- Sr2CdSb2 in Cmc21: r2SCAN meta-GGA volume 34 Å³/atom
- CHN5O3 in Cc: PET-MAD-S 1.6+D3(BJ) (machine-learned potential) volume 11 Å³/atom; vs experimental value: volume 11.22 Å³/atom (173 K, diffraction)
- TaAu6Ni2 in C2/m: DFT (PBEsol) volume 16 Å³/atom
- Cs2Mg2Zn6As3P3 in C2, C2 configuration, 67% heteroatomic pairs: HSE06 hybrid DFT volume 24 Å³/atom
- Na2MnSnSe4 in I-4, -1.2% [001] uniaxial strain: DFT (PBEsol) volume 28 Å³/atom
- CaPdMg6 in P4/mmm: PET-OMAD-S (machine-learned potential) volume 25 Å³/atom
- Sr8AuN4 in R-3m: r2SCAN meta-GGA volume 29 Å³/atom
- La3Pd4Pb4 in Immm: HSE06 hybrid DFT volume 25 Å³/atom
- Sc4GeTe3 in Pm-3m: r2SCAN meta-GGA volume 24 Å³/atom
- BaPbHgO2Cl2 in Cm: r2SCAN meta-GGA volume 24 Å³/atom
- Zr2AuAl in I4/mmm: r2SCAN meta-GGA (remark: doubtful) volume 19 Å³/atom
- MgAsF5 in Immm: AM05 volume 13 Å³/atom
- MnFeCoNi in R3m, +3% biaxial strain in the (0001) plane: PET-OMat-S (machine-learned potential) volume 11 Å³/atom
- C4H6N6O3 in C2/c, at 4 GPa: HSE06+D3 volume 8 Å³/atom; vs experimental value: C4H6N6O3 (C2/c) at ambient pressure: volume 9.76 Å³/atom (100 K, diffraction)
- Ta8Sb in I4/mmm: DFT (PBEsol) volume 18 Å³/atom
- NbRh2Co in P4/mmm: SevenNet-0 (machine-learned potential) volume 14 Å³/atom
- Sr6AlInO2 in Fm-3m, +1.5% (001) biaxial strain: DFT (PBEsol) volume 27 Å³/atom
- Lu2ZrTaN4 in P2/m: DFT (PBEsol) volume 12 Å³/atom
- Mo8Pd in I4/mmm: r2SCAN meta-GGA volume 16 Å³/atom
- SnGe12C3 in Pm: PET-OMat-S (machine-learned potential) volume 20 Å³/atom
- LaFI2 in P6_3/mmc: HSE06+D3 volume 32 Å³/atom
- SrAg2SnS3Se in P1: DFT (PBEsol) volume 24 Å³/atom
- Co2GeSi in Pmma: r2SCAN meta-GGA (remark: doubtful) volume 12 Å³/atom
- HgSiSe in P3m1: DFT (PBEsol) volume 21 Å³/atom